According to DFT-r2SCAN, orthorhombic magnesium selenite (Pnma) has a calculated direct gap Eg^dir of 4.97 eV.

According to DFT-HSE06, orthorhombic ThTiF8 (Amm2) has a calculated direct gap Eg^dir of 5.44 eV.

According to DFT-HSE06, tetragonal strontium lanthanum gallate (I4mm) has a calculated direct gap Eg^dir of 5.07 eV, a crystallographic density Dx of 6.46 g/cm³ and an energy above the convex hull of competing phases of 27 meV/atom. Experiment gives SrLaGaO4 (K2NiF4 type, I4/mmm) a density of 6.388 g/cm³.

At the DFT-HSE06 level, NeAs4XeO6 (Cm) shows a calculated direct gap Eg^dir of 5.69 eV.

According to DFT-HSE06, hexagonal NaLi2As (P6_3/mmc) has a calculated direct gap Eg^dir of 2.08 eV.

According to DFT-HSE06, rhombohedral K4Ca(CN2)3 (R-3m) has a calculated direct gap Eg^dir of 4.55 eV, a crystallographic density Dx of 2.25 g/cm³ and an energy above the convex hull of competing phases of -9 meV/atom.

According to DFT-HSE06, PbFCl-type barium fluoroiodide has a calculated direct gap Eg^dir of 4.99 eV.

At the DFT-HSE06 level, rhombohedral K2SnTeO6 (R3) shows a calculated direct gap Eg^dir of 4.51 eV.

According to DFT-HSE06, rhombohedral YOF (R-3m) has a calculated direct gap Eg^dir of 6.64 eV. Experiment gives it a band gap of 7.2 eV (powder).

According to DFT-HSE06, monoclinic CaTiBr6 (C2) has a calculated direct gap Eg^dir of 2.64 eV.

According to r²SCAN+rVV10, trigonal MgSnCl6 (P312) has a calculated direct gap Eg^dir of 3.42 eV.

According to DFT-HSE06, scheelite-type CsTcO4 (I41/a) has a calculated direct gap Eg^dir of 5.10 eV.

At the rev-vdW-DF2 level, RbNaTl2OBr2 (Imm2) shows a calculated direct gap Eg^dir of 2.01 eV.

According to DFT-HSE06, monoclinic Ga2AlAsSe3 (Cm) has a calculated direct gap Eg^dir of 1.48 eV.

According to HSE06+D3, delafossite copper gallium oxide (R-3m) has a calculated direct gap Eg^dir of 3.96 eV, a crystallographic density Dx of 6.41 g/cm³ and an energy above the convex hull of competing phases of -9 meV/atom. Experiment gives it a density of 6.034 g/cm³ (X-ray). Experiment gives CuGaO2 (Pna21) a band gap of 1.47 eV (powder, diffuse reflectance absorption edge).

At the DFT-HSE06 level, tetragonal copper thiophosphate (I-42m) shows a calculated direct gap Eg^dir of 2.29 eV.